YTlOSe (Pmm2)
functional: B3LYP
computed bandgap energy: 1.5 eV

LiAgTa2O6 (R3)
functional: GW (G0W0@PBE)
computed bandgap energy: 3.8 eV

SnSi4CGe4 (Cm), +1.6% biaxial strain in the (001) plane, other dimensions held
functional: GFN1-xTB (tight binding)
computed bandgap energy: 0.0 eV

GeSi<sub>7</sub>C<sub>8</sub> (P3m1), uniaxial [0001] strain of +1.5%, laterally clamped
functional: GFN1-xTB (tight binding)
computed bandgap energy: 2.5 eV

RuCoNi<sub>3</sub>Al<sub>5</sub> (Amm2)
functional: DFT-LDA
computed bandgap energy: 0.0 eV

WC-type niobium nitride, under 2.5 GPa
functional: DFT (PBE)
computed bandgap energy: 0.0 eV
lab value: NbN (δ, cubic, Fm-3m) at ambient pressure: band gap 0 eV (a metal, no gap)

AlGaAs2 (Cm)
functional: HSE06 hybrid DFT
computed bandgap energy: 1.5 eV

Bi<sub>2</sub>MgSnO<sub>6</sub> (P4/mmm)
functional: DFT (PBEsol)
computed bandgap energy: 0.3 eV

cubic barium titanate, +1% uniaxial deformation along [001]
functional: revPBE
computed bandgap energy: 1.9 eV
lab value: unstrained BaTiO3 (Pm-3m): band gap 3.41 eV (thermal gap from high-temperature equilibrium conductivity (above 600 C), conductivity minimum vs PO2)

KGeAsCl2 (P-6m2), at 1.5 GPa
functional: DFT (PBE)
computed bandgap energy: 0.0 eV

MgIrAs<sub>2</sub> (R3m), in the MgIrP<sub>2</sub> lattice
functional: DFT (PBE)
computed bandgap energy: 0.0 eV

KLiNb2Se4 (P-3m1), +1% uniaxial strain along [11-20]
functional: HSE06@PBE
computed bandgap energy: 1.0 eV

La<sub>3</sub>Ti<sub>2</sub>N<sub>3</sub>O<sub>4</sub> (I-4m2), under 8 GPa
functional: r2SCAN meta-GGA
computed bandgap energy: 1.3 eV

rutile tin dioxide (P4<sub>2</sub>/mnm)
functional: DFT (PBE)
computed bandgap energy: 0.6 eV
lab value: band gap 3.5 eV (approximate)

CuH (P63mc), +2% biaxial strain in the (10-10) plane, other dimensions held
functional: r2SCAN meta-GGA
computed bandgap energy: 0.7 eV

cubic diamond (carbon)
functional: DFT (PBE)
computed bandgap energy: 4.1 eV
lab value: band gap 5.47 eV (diamond, 300 K)

MgCd<sub>3</sub>O<sub>4</sub> (P3m1), +1% uniaxial deformation along [0001]
functional: HSE06@PBE
computed bandgap energy: 1.4 eV

MoO3, sheet
functional: DFT (PBEsol)
computed bandgap energy: 1.7 eV

indium monoselenide, freestanding sheet, in-plane strain: +1.2%, biaxial
functional: rSCAN
computed bandgap energy: 1.6 eV

V (Im-3m), +1.5% biaxial strain in the (110) plane, other dimensions held
functional: r2SCAN meta-GGA
computed bandgap energy: 0.0 eV
lab value: unstrained V (Im-3m): band gap 0 eV (a metal, no gap)

zinc telluride (P6<sub>4</sub>22), biaxially strained by +2.25% in the (0001) plane
functional: HSE06@PBE
computed bandgap energy: 0.8 eV
lab value: unstrained ZnTe (cubic, F-43m): band gap 2.2 eV (298 K)

2H-tungsten diselenide, +0.8% uniaxial deformation along [1-100]
functional: r2SCAN meta-GGA
computed bandgap energy: 1.0 eV
lab value: unstrained WSe2 (2H, P63/mmc): band gap 1.3 eV (time-resolved ARPES)

Al<sub>2</sub>PAs (R3m), biaxially strained by -1% in the (0001) plane
functional: HSE06@PBE
computed bandgap energy: 2.0 eV

W<sub>2</sub>MoO<sub>9</sub> (Cmmm), biaxially strained by -2% in the (001) plane
functional: HSE06@PBE
computed bandgap energy: 1.9 eV